First-principles data

formula	space group	case	functional	remark	result	observed
normandite (TiMnCaNaSi2O8F)	-	-	r2SCAN+U	-	D_calc 3.48 g cm⁻³; energy above the convex hull of competing phases -4 meV per atom	-
cubic IrScSb	F-43m	-	r2SCAN	-	magnetic moment 0.0 μ_B/atom	-
In2TeS5	P1	-	Boltzmann equation in r2SCAN+rVV10	-	r2SCAN+vdW average phonon linewidth-to-frequency ratio at 300 K 9.6 %	-
monoclinic SnHgAg2Te2S2	C2	-	QSGW with the vertex	-	bandgap E_g (QSGW + vertex) 0.81 eV; minimum direct band gap from QSGW with vertex corrections 0.84 eV	-
tetragonal CdLiCsTe2	I-4m2	-	r2SCAN+rVV10	-	magnetic moment 0.0 μ_B/atom	-
monoclinic Ga5As3Te3	Cm	-	r2SCAN+rVV10	-	shear modulus 33 GPa; Young's modulus 83 GPa	-
rhombohedral GaZnPS	R3m	temperature: 300, grain: 20	Boltzmann equation in r2SCAN+rVV10	-	average lattice thermal conductivity at 300 K from the Boltzmann transport equation with r2SCAN 34.30 W/mK; lowest principal lattice thermal conductivity at 300 K from the phonon Boltzmann equation with r2SCAN force constants 33.45 W/mK; lattice thermal conductivity anisotropy ratio κ_max/κ_min at 300 K (BTE, r2SCAN) 1.08; average phonon broadening relative to mode frequency at 300 K from the BTE with the r2SCAN functional 1.15 %; ratio of coherence conductivity κ_c to total lattice thermal conductivity κ_L at 300 K (BTE with the r2SCAN functional) 0.30 %; orientationally averaged lattice thermal conductivity κ_lat for 20 nm grains at 300 K from the Boltzmann transport equation with r2SCAN 4.68 W/mK	-
monoclinic ordered Cd0.5Zn0.5Te0.25Se0.75	C2	-	r2SCAN's bands fitted to HSE06's (with spin-orbit coupling)	-	electronic band gap used (HSE06 hybrid functional, spin-orbit effects included) 1.63 eV	-
NiTaO4	I41md	(100) surface	r2SCAN	-	ionization potential (IP) 7.4 eV	-
Cs2HfTe3	Cmcm	-	HSE06	-	theoretical bandgap energy 1.7 eV	-
rhombohedral Al3LiCs2F12	R-3m	-	r2SCAN	-	largest principal value of the r2SCAN BTE lattice thermal conductivity tensor at 300 K 2.39 W/mK	-
tetragonal ordered Mg0.25Cd0.5Zn0.25Se	I-4	-	r2SCAN+rVV10	-	theoretical direct gap E_g^dir 1.72 eV	-
Zn8Te7S	F-43m	-	a fit to the RPA's screening (on r2SCAN's bands)	-	screening parameter μ 1.17 Å⁻¹	-
orthorhombic Ir2Gd7Se2	Imm2	-	r2SCAN	-	shear modulus 24 GPa; Young's modulus 65 GPa	-
Sc2Ni2In	P4/mbm	-	r2SCAN with the coupling to phonons	-	γ (r2SCAN) 6.89 mJ/(mol K²)	-
hexagonal GaCaGe	P63/mmc	(10-13) slab	r2SCAN	-	surface energy 0.8 J/m2	-
wurtzite-stannite MnCu2GeS4	-	-	r2SCAN	without scattering by spins	κ_lat along the a axis at 300 K from the phonon Boltzmann equation in r2SCAN 5.86 W/mK; BTE-calculated b-direction phonon thermal conductivity κ_ph at 300 K in r2SCAN 5.13 W/mK; lattice thermal conductivity along the c axis at 300 K (BTE, r2SCAN) 6.12 W/mK; r2SCAN-BTE orientationally averaged lattice thermal conductivity at 300 K in the isotopically pure limit 5.74 W/mK; largest principal value of the r2SCAN BTE lattice thermal conductivity tensor at 300 K 6.12 W/mK	-
monoclinic WHg2O4	C2/c	-	strained cells' stresses (r2SCAN+U)	-	longitudinal elastic modulus (AMSET input) 91 GPa	-
ZrGeSi	Cmcm	-	r2SCAN	-	magnetic moment 0.0 μ_B/atom	-
rhombohedral MoAg6Cl12	R-3	(02-21) slab	r2SCAN	-	vacuum work function 6.5 eV	-
LiPF6·3H2O	P63mc	(10-10) surface	r2SCAN+rVV10	-	surface energy 0.2 J/m2	-
olivine-type Mn2SiS4	-	-	HSEsol	-	average volume per atom 19 Å³/atom	volume 20.00 Å³/atom (diffraction)
orthorhombic Tb2SeS2	Pnma	-	r2SCAN	4f moments left out	magnetic moment 0.0 μ_B/atom	-
full-Heusler TiFe2Si	-	-	Meep, on r2SCAN+rVV10 with the gap of HSE06	-	extinction ratio of the wire-grid polariser at a wavelength of 193 nm 22.6 dB; wire grid polarizer transmission (193 nm) 41 %	-
orthorhombic CuSmLaBaO5	Cmmm	-	HSE06	4f levels left out	theoretical direct gap E_g^dir 3.80 eV	-
CuGaTeSe	Cc	-	r2SCANh	-	magnetic moment 0.0 μ_B/atom	-
gamma-In2Se3	-	-	strained cells' levels (r2SCAN, without spin-orbit coupling)	-	deformation potential Ξ of the conduction band 2.0 eV	-
triclinic TaNiO3	P-1	-	r2SCAN+U	-	average volume per atom 11 Å³/atom	-
tetragonal BiSrS2F	P4/nmm	-	BSE on r2SCAN	-	fluorine K-edge XANES linear dichroic signal 0.429 Mb; BSE depth of the lowest-energy F K-edge XAS peak below the CBM -2.5 eV	-
KCdAs	P4/nmm	-	HSE06	-	theoretical bandgap energy 0.9 eV	-
orthorhombic LiTiO5As	Pnma	-	HSE06	-	enthalpy of formation -2.2 eV/atom	-
tetragonal OsLaGe3	I4mm	(0 0 1) slab	r2SCAN	-	surface energy 1.2 J/m2	-